According to DFT-PBEsol, PbFeBe$_{4}$ (F-43m, No. 216) has a V/N of 10.6 Å³ per atom.

According to MACE-MPA-0+D3(BJ) (machine-learned potential), chromium diarsenide (Pnn2, No. 34) (under 7.5 GPa pressure) (remark: doubtful: it relaxed to a cell whose proportions differ from the given one's by over 8%) has a V/N of 15.4 Å³ per atom.

According to PET-OMAD-S (machine-learned potential), Ge$_{6}$SSe$_{3}$Te$_{2}$ (P3m1, No. 156) has a V/N of 22.8 Å³ per atom.

According to r2SCAN+D3(BJ), C$_{9}$H$_{8}$BrNO (P-1, No. 2) has a V/N of 10.0 Å³ per atom. Experiment gives C9H8BrNO (P-1) a volume of 10.67 Å³/atom (298 K, diffraction).

At the DFT-HSE06 level, Pb2CdS2Se (C2/m) shows a V/N of 25.5 Å³ per atom.

At the DFT-PBEsol level, AgCu2AsTe4 (I-42m) shows a V/N of 27.3 Å³ per atom.

According to r2SCAN+D3(BJ), orpiment (As2S3) (P21/c) (+2% biaxial strain in the (010) plane) has a V/N of 24.2 Å³ per atom. In the lab, unstrained As2S3 (P21/c) shows a volume of 23.14 Å³/atom (diffraction).

According to DFT-PBEsol, TiCoNi2 (P4/mmm) (+2% biaxial strain in the (001) plane) has a V/N of 11.4 Å³ per atom.

According to MACE-MPA-0 (machine-learned potential), MnPtGa2 (P4/mmm) (remark: not the ground state) has a V/N of 14.5 Å³ per atom.

According to DFT-HSE06, Zr2TaCu3 (P4/mmm) has a V/N of 16.6 Å³ per atom.

At the DFT-PBEsol level, monoclinic zirconia (P2$_{1}$/c, No. 14) ([001] axis strained uniaxially by -1.5%) shows a V/N of 11.5 Å³ per atom. In experiments on unstrained ZrO2 (P21/c), the volume is 11.74 Å³/atom (diffraction).

According to EAM (force field), Pt$_{5}$W (P4/mmm, No. 123) (under 5 GPa pressure) has a V/N of 15.1 Å³ per atom.

According to DFT-r2SCAN, TaZr$_{2}$C$_{2}$ (C2/c, No. 15) has a V/N of 14.8 Å³ per atom.

At the EAM (force field) level, TiCo5 (Cm) shows a V/N of 12.1 Å³ per atom.

According to DFT-r2SCAN, Al$_{5}$GaP$_{4}$As$_{2}$ (Cm, No. 8) (under biaxial strain of -1% in the (001) plane) has a V/N of 21.0 Å³ per atom.

According to PET-OMat-S (machine-learned potential), SnIr$_{7}$ (Fm-3m, No. 225) has a V/N of 15.1 Å³ per atom.